Computed values

Q: What does r²SCAN+rVV10 give for the (0 0 1) facet of platinum nickel silicide (PtNi3Si4) (P2_1/m, no. 11) (11.3 Å film)?
A: The computed band-gap energy is 0.00 eV.

Task: estimate the HISS result for the (100) surface of Zr5TiC6 (C2/m) (20.8 Å film).
Answer: computed band-gap energy 0.00 eV

Q: What does DFT-PBEsol give for the (1 0 0) facet of strontium ruthenium silver phosphide (SrRuAgP) (P4/nmm, no. 129) (4.0 Å film)?
A: The computed band-gap energy is 0.00 eV.

Q: What does hybrid DFT (HSE06) give for the (11-20) surface of La3Pd2Ag (R-3c) (3.8 Å film)?
A: The computed band-gap energy is 0.00 eV.

Task: estimate the HSEsol result for a (100) film of ordered Hg0.5Zn0.5Se (about 11 Å thick ({10-10} on the underlying hexagonal axes)).
Answer: computed band-gap energy 1.66 eV

Q: What does WC give for Sc4SnGeO4 (Cmmm, no. 65)?
A: The computed band-gap energy is 0.00 eV.

Q: What does hybrid DFT (HSE06) give for the (1 0 0) facet of lead gold iodide (Pb2AuI7) (P-1, no. 2) (8.6 Å film)?
A: The computed band-gap energy is 1.75 eV.

Q: What does hybrid DFT (HSE06) give for Sr2AgGa intermetallic (P4/mmm, no. 123)?
A: The computed band-gap energy is 0.00 eV.

Q: What does DFT-PBEsol give for the (11-20) facet of strontium palladium copper arsenide (Sr2PdCuAs2) (P-6m2, no. 187) (4.2 Å film)?
A: The computed band-gap energy is 0.00 eV.

Q: What does HSE12s+SOC give for scandium titanium niobium carbide (ScTi2NbC4) (Imma, no. 74)?
A: The computed band-gap energy is 0.00 eV.

Q: What does DFT-PBEsol give for the (11-20) facet of Sc4HfAl2 intermetallic (R-3m, no. 166) (9.6 Å film)?
A: The computed band-gap energy is 0.00 eV.

Q: What does hybrid DFT (HSE06) give for the (0001) facet of Ag6Al intermetallic (R-3, no. 148) (7.0 Å film)?
A: The computed band-gap energy is 0.00 eV.

Task: estimate the hybrid DFT (HSE06) result for Sr2Pb4O4BrCl3 (P1, no. 1).
Answer: computed band-gap energy 3.37 eV

Task: estimate the hybrid DFT (HSE06) result for the (10-10) facet of La2RuCo3 intermetallic (P6_3/mmc, no. 194) (8.9 Å film).
Answer: computed band-gap energy 0.00 eV

Task: estimate the N12-SX result for TaTiMoAl8Ni (P3m1, no. 156).
Answer: computed band-gap energy 0.00 eV

Q: What does hybrid DFT (HSE06) give for the (0 1 0) facet of zirconium nickel silicide (Zr3Ni2Si4) (C2/m, no. 12) (7.8 Å film)?
A: The computed band-gap energy is 0.00 eV.

Task: estimate the BEEF-vdW result for the (11-20) facet of tungsten ruthenium nickel silicide (WRuNiSi3) (R3m, no. 160) (5.8 Å film).
Answer: computed band-gap energy 0.00 eV

In experiments on Sr2Sb2O7 (Imma), the optical gap is 4.3 eV (from a Tauc plot, at an unstated temperature, by diffuse reflectance, on a powder).
Q: What does DFT (r2SCAN) give for Sr2Sb2O7 (Cmcm)?
A: The computed band-gap energy is 0.00 eV.

Q: What does HSE12 give for the (0 0 1) facet of rubidium telluride (Rb2Te5) (C2/m, no. 12) (5.1 Å film)?
A: The computed band-gap energy is 1.55 eV.

Task: estimate the sX-LDA result for LiLaAg2P2 (P-3m1) (remark: doubtful: the gap is so narrow that the bands may be crossed or inverted).
Answer: computed band-gap energy 0.13 eV

As measured, bulk CuInS2 (I-42d) has a band gap of 1.55 eV (bulk).
Task: estimate the HISS result for the (010) surface of CuInS2 (Pna21) (7.7 Å film).
Answer: computed band-gap energy 2.42 eV

Q: What does hybrid DFT (HSE06) give for the (010) surface of Fe4Co (Fmmm) (4.0 Å film)?
A: The computed band-gap energy is 0.00 eV.

Q: What does GW (G0W0 from PBE) give for the (100) surface of CaBe2N2 (I4/mcm) (8.3 Å film)?
A: The computed band-gap energy is 3.55 eV.

Task: estimate the DFT-PBEsol result for TiV5Sn2O2 (Amm2).
Answer: computed band-gap energy 0.00 eV